Computed values

formula; symmetry; case; method; remark; E_form [eV/atom]; experiment
MgGe3O7; C2; -; DFT (PBEsol); -; -1.94; -
Zn3SiS; P3m1; -; revPBE; -; -0.02; -
TiRuO3; R3c; -; DFT-LDA; doubtful: it includes the strain energy of another functional's geometry; -2.35; -
NbFePb2O6; P4/mmm; -; DFT (PBE); -; -1.71; -
Cu4CsAs3; P4/mmm; -; DFT-LDA; doubtful: it includes the strain energy of another functional's geometry; -0.08; -
TaPtSe4; P2/m; -; r2SCAN meta-GGA; doubtful: it includes the strain energy of another functional's geometry; -0.57; -
Hf4CN3; C2/m; ordering with C2/m symmetry, 46% of pairs unlike; AM05; doubtful: it includes the strain energy of another functional's geometry; -1.67; -
BiCs3SbI9; P3m1; -; DFT (PBEsol); -; -1.26; -
CoNaKO2; Cccm; -; PBE+U; -; -1.44; -
TiPbLiH6; P4/nmm; -; PET-OMat-S (machine-learned potential); -; 0.11; -
AlInO3; R3c; -; DFT (PBEsol); -; -2.38; -
CdNi2Ca5; I4/mcm; -; DFT (PBE); -; -0.20; -
AlSc2YN4; Cccm; -; DFT (PBEsol); -; -1.67; -
Ru3PdGe4; Pm; -; DFT (PBE); -; -0.25; -
ZnEuSi2; I41/amd; -; PBE+U; -; -0.31; -
sulvanite Cu3NbSe4; P-43m; -; DFT (PBEsol); -; -0.49; -
CuMgSrSb2; P3m1; -; LAK; -; -0.50; -
OsVC2; Pnma; -; DFT (PBE); -; 0.36; -
Ni3CoSi8; P4/mmm; -; SevenNet-l3i5 (machine-learned potential); -; -0.40; -
Cu2Ag2SeTe; P4mm; -; r2SCAN meta-GGA; -; -0.06; -
CoPt; Pm-3m; -; r2SCAN meta-GGA; -; -0.05; CoPt (P4/mmm): formation enthalpy = -25 kJ/mol (thermochemical compilation)
NbTaNa2S6; R3; -; SevenNet-0 (machine-learned potential); -; -0.91; -
Ni4SiGe3; Pmn21; -; PET-OMat-S (machine-learned potential); -; -0.33; -
Ti2Ba2N3F3; Cm; -; DFT-LDA; doubtful: it includes the strain energy of another functional's geometry; -2.38; -